Computed values

Within GGA-PBE, LiTlF4 [R-3m, #166] is found to have an atomic volume of 12.9 Å^3/atom. ordered W0.5Mo0.5Se1.75Te0.25 [P3m1, #156] was studied in HSEsol, where its computed lowest direct bandgap equals 1.367 eV. Within MACE-MPA-0+D3(BJ) (machine-learned potential), MgHg3Zn2S6 [P3m1, #156] (-1.5% axial strain in the [0001] direction) is found to have an E_strain of 1.207 meV atom⁻¹ and a uniaxial stress (tension positive) of -1.119 GPa. Within r²SCAN, NaOsCa2O6 [Fm-3m] is found to have a ΔH_f of -1.99 eV atom⁻¹. VSSe [P3m1, #156] (in the SnSSe lattice) was studied in PBE+D3(BJ), where its density of states within about 0.2 eV of the Fermi energy equals 1.173 states/eV per atom, its DOS spin polarization near E_F equals 86.05 % and its maximum local spin moment equals 1.333 μB. Within MACE-MPA-0 (machine-learned potential), K3CO3F [R-3c, #167] is found to have an atomic volume of 17.1 Å^3/atom. In the lab, it shows a volume of 16.27 Å³/atom (diffraction). Within SevenNet-0 (machine-learned potential), NiAl2 [Fm-3m, #225] (in the AuAl2 lattice) is found to have a Voigt–Reuss–Hill shear modulus of 25.34 GPa, a Young's modulus (Voigt–Reuss–Hill average) of 63.41 GPa, a C11 of 71.89 GPa, a C12 of 27.82 GPa, a C44 of 27.81 GPa and a VRH Poisson's ratio of 0.251. ordered Ge1.5Si1.5N4 [R-3m, #166] was studied in PET-MAD-S 1.6 (machine-learned potential), where its atomic volume equals 9.0 Å^3/atom. Within GGA-PBEsol, a 2D slab of cadmium(II) selenide is found to have an average nearest-neighbor distance ⟨d_NN⟩ of 2.737 Å, a thickness between the outermost atoms of 3.246 Å, a cell parameter a of 3.876 Å and a mean bond length between the Cd site and its 3 nearest neighbours of 2.771 Å. Within DFT-LDA, rubidium nickel trifluoride [Pm-3m, #221] is found to have an atomic volume of 12.4 Å^3/atom. Experimentally, RbNiF3 (P63/mmc) has a volume of 14.09 Å³/atom (diffraction). titanium orthosilicate [P2, #3] was studied in r²SCAN, where its atomic volume equals 15.4 Å^3/atom. Within PBE+D3(BJ), ZrSnS4 [P-3m1, #164] (remark: without LO-TO splitting) is found to have a highest-frequency Γ mode without LO–TO splitting of 354 cm^-1. Within PBE+U, Sr3Os2MnO9 [Cmcm] is found to have a cell parameter a of 5.756 Å, a b lattice parameter of 9.951 Å and a lattice constant c of 14.07 Å. YSc2N3 [P-3m1, #164] (uniaxial [0001] strain of +2%, laterally clamped) was studied in GGA-PBEsol, where its E_strain equals 6.013 meV atom⁻¹ and its uniaxial stress (tension positive) equals 7.860 GPa. Within SevenNet-l3i5 (machine-learned potential), TaMoN2 [P-3m1, #164] is found to have an atomic volume of 10.9 Å^3/atom. Within MACE-MPA-0 (machine-learned potential), Ru6Rh7Co [P3m1, #156] (under biaxial strain of +1% in the (0001) plane) is found to have an atomic volume of 14.0 Å^3/atom.